{"compound": "orthorhombic GeSi4C", "space_group": "Imm2", "system": "under uniaxial strain of +2.4% in the [010] direction, other dimensions fixed", "method": "PET-OMat-S (machine-learned potential)", "strain energy [meV atom⁻¹]": 6.447, "stress along the uniaxial loading direction (positive for tension) [GPa]": 4.951}
{"compound": "monoclinic Rb4NaLiB2P4", "space_group": "Cm", "method": "r2SCAN", "formation enthalpy [eV per atom]": -0.55}
{"compound": "monoclinic Ir2P3N", "space_group": "P2_1", "method": "r2SCAN", "unit cell dimension a [Å]": 5.541, "lattice parameter b [Å]": 5.628, "c lattice constant [Å]": 5.695, "density ρ [g/cm3]": 9.772, "mean nearest-neighbour (NN) spacing [Å]": 2.040, "angle β between the conventional lattice vectors a and c [degrees]": 109.9}
{"compound": "monoclinic Mo2TiSe3Te3", "space_group": "Cm", "method": "r2SCAN+rVV10", "density ρ [g/cm3]": 6.649, "mean nearest-neighbour (NN) spacing [Å]": 2.565, "unit cell dimension a [Å]": 14.42, "lattice parameter b [Å]": 3.485, "c lattice constant [Å]": 9.118, "angle β between the conventional lattice vectors a and c [degrees]": 110.5}
{"compound": "tetragonal Pd4Ni4Si3Ge", "space_group": "I4mm", "method": "PBEsol", "volume per atom [Å³ per atom]": 12.6}
{"compound": "hexagonal KAlO2 (potassium aluminate)", "space_group": "P6_3/mmc", "method": "SevenNet-l3i5 (machine-learned potential)", "volume per atom [Å³ per atom]": 11.5, "expt.": "KAlO2 (Pbca): volume = 14.35 Å³/atom (diffraction)"}
{"compound": "monoclinic Ba2AlSnP", "space_group": "P2_1/m", "method": "r2SCAN", "formation enthalpy [eV per atom]": -0.91}
{"compound": "orthorhombic Nb2RuIrO8", "space_group": "Imm2", "system": "(001) plane strained biaxially by +0.5%", "method": "LDA", "net magnetization [μB/atom]": 0.04}